{"compound": "Ti2V2CN3", "space_group": "Cmmm", "system": "+3.6% uniaxial strain along [001]", "method": "DFT-r2SCAN", "electronic density of states near the Fermi level (within about 0.2 eV) [states/eV per atom]": 0.468, "E(ε) − E(0) [meV/atom]": 16.65, "uniaxial stress (tension positive) [GPa]": 15.70}
{"compound": "Zr4Ti4Ag3Au", "space_group": "I4mm, No. 107", "method": "DFT-r2SCAN", "theoretical density [g/cm3]": 7.804, "mean NN distance [Å]": 2.843, "lattice parameter a [Å]": 4.960, "lattice constant c [Å]": 18.63, "average distance from the Au site to its 14 nearest neighbors [Å]": 3.117}
{"compound": "MnCu2Ga", "space_group": "F-43m, No. 216", "method": "LDA+SOC", "magnetic moment per atom [Bohr magnetons per atom]": 0.79}
{"compound": "RhAgCu2", "space_group": "Pmm2, No. 25", "method": "DFT-HSE06", "remark": "doubtful: it includes the strain energy of another functional's geometry", "ΔEf [eV per atom]": 0.12}
{"compound": "LaPdPtGe2", "space_group": "C2", "method": "DFT-r2SCAN", "mean atomic volume [Å³ per atom]": 19.7}
{"compound": "MnRu2Li", "space_group": "Fm-3m, No. 225", "method": "DFT-PBEsol", "remark": "not the ground state", "ΔEf [eV per atom]": 0.21}
{"compound": "AuAgPdSn", "space_group": "Ama2, No. 40", "method": "PET-OMAD-S (machine-learned potential)", "remark": "without LO-TO splitting", "maximum zone-center phonon frequency (no LO-TO splitting) [cm-1]": 164}
{"compound": "LaPtAlGe", "space_group": "Cmcm, No. 63", "system": "+1% uniaxial strain along [010]", "method": "DFT-r2SCAN", "longest center-to-vertex distance in the Ge coordination polyhedron [Å]": 2.572, "mean transverse strain ε_trans [%]": -0.387}
{"compound": "ZrW3", "space_group": "Immm, No. 71", "method": "EAM (force field)", "mean atomic volume [Å³ per atom]": 16.9}
{"compound": "CoFe2Ni9", "space_group": "P4/mmm, No. 123", "method": "DFT-PBEsol", "mean atomic volume [Å³ per atom]": 10.5}
{"compound": "bismuth sodium titanate (NaBiTi2O6)", "space_group": "C2/m, No. 12", "method": "optPBE-vdW", "ΔE relative to C2/c [meV/atom]": 25.59}
{"compound": "Be2BO3H", "space_group": "R-3c, No. 167", "system": "-1.5% biaxial strain in the (0001) plane", "method": "r2SCAN+rVV10", "effective mass of electrons [mₑ]": 1.25}
{"compound": "Ti2CoMg", "space_group": "F-43m, No. 216", "system": "on the lattice of Mn2CoMg", "method": "DFT-r2SCAN", "remark": "doubtful", "computed Eg [eV]": 0.00}
{"compound": "ordered MoBr3.5Cl0.5", "space_group": "Cm, No. 8", "method": "r2SCAN+rVV10", "lattice parameter a [Å]": 12.11, "b lattice parameter [Å]": 6.876, "lattice constant c [Å]": 8.595, "theoretical density [g/cm3]": 4.894, "mean NN distance [Å]": 2.474, "lattice angle β of the conventional cell [degrees]": 131.7}
{"compound": "In3CuO", "space_group": "P4/mbm, No. 127", "system": "on the lattice of Sc3CuO", "method": "DFT (LDA)", "electronic density of states near the Fermi level (within about 0.2 eV) [states/eV per atom]": 0.285}
{"compound": "UFe2Si2", "space_group": "I4/mmm, No. 139", "system": "+2.25% biaxial strain in the (001) plane, other dimensions held", "method": "PBEsol+SOC", "electronic density of states near the Fermi level (within about 0.2 eV) [states/eV per atom]": 1.157, "highest spin magnetic moment among all atomic sites [μ_B]": 0.697, "largest single-atom μ_orb (magnitude) [μ_B]": 0.928}
{"compound": "antimony (Sb)", "space_group": "P4/mmm, No. 123", "experimental value": "Sb (R-3m): refractive index 3.17 (at 630 nm, bulk metal)", "method": "DFT-PBEsol", "remark": "doubtful", "refractive index at a wavelength of 589 nm": 0.422, "refractive index at a wavelength of 193 nm": 1.083, "extinction coefficient κ (λ = 193 nm)": 2.504}
{"compound": "Ru5Ni", "space_group": "Cmmm, No. 65", "method": "SevenNet-0 (machine-learned potential)", "ΔEf [eV per atom]": 0.08}
{"compound": "NbSe2Cl2", "system": "sheet, -1% uniaxial strain in its plane, at right angles to a shortest lattice vector", "method": "DFT-HSE06", "ionisation energy [eV]": 5.93}
{"compound": "Rb2MnH4", "space_group": "I4/mmm, No. 139", "system": "on the lattice of Rb2MgH4", "method": "PBEsol+SOC", "electronic density of states near the Fermi level (within about 0.2 eV) [states/eV per atom]": 0.341, "highest spin magnetic moment among all atomic sites [μ_B]": 4.151, "largest single-atom μ_orb (magnitude) [μ_B]": 0.009}
{"compound": "Nb2Pd7", "space_group": "C2/m, No. 12", "method": "DFT-PBEsol", "remark": "doubtful: it relaxed to a cell whose proportions differ from the given one's by over 8%", "mean atomic volume [Å³ per atom]": 15.3}
{"compound": "KCuC2", "space_group": "P4/mmm, No. 123", "experimental value": "KCuC2 (P42/mmc): volume 22.92 Å³/atom (diffraction)", "method": "DFT-r2SCAN", "mean atomic volume [Å³ per atom]": 22.3}
{"compound": "ScHfAu4", "space_group": "C2/m", "method": "DFT-PBEsol", "mean atomic volume [Å³ per atom]": 18.0}
{"compound": "BaFeO2H", "space_group": "P4/mmm", "method": "WC", "magnetic moment per atom [Bohr magnetons per atom]": 0.60}
{"compound": "Sr3Zn4Si2", "space_group": "C2/m", "method": "DFT-r2SCAN", "electronic density of states near the Fermi level (within about 0.2 eV) [states/eV per atom]": 0.448}
{"compound": "HfAuAg", "space_group": "I4mm, No. 107", "method": "TM", "mean atomic volume [Å³ per atom]": 17.9}
{"compound": "PbF4", "space_group": "C2/c", "method": "HSE06+D3", "computed Eg [eV]": 2.78}
{"compound": "Bi4SiS4", "space_group": "Cc", "method": "PET-OMat-S (machine-learned potential)", "ΔEf [eV per atom]": -0.20}
{"compound": "Cd4Sn2S3Te3", "space_group": "P3m1, No. 156", "method": "DFT-PBEsol", "mean atomic volume [Å³ per atom]": 24.5}
{"compound": "SrCaV2O7", "space_group": "C2, No. 5", "method": "DFT-PBEsol", "bulk modulus K [GPa]": 69}
{"compound": "ordered Cd0.5Zn0.5O", "space_group": "I41/amd, No. 141", "method": "DFT-PBEsol", "ΔEf [eV per atom]": -1.19}
{"compound": "C6H6N2O4S", "space_group": "Cc, No. 9", "system": "+2.25% shear strain between [001] and [010]", "method": "HSE06+D3", "computed Eg [eV]": 3.92}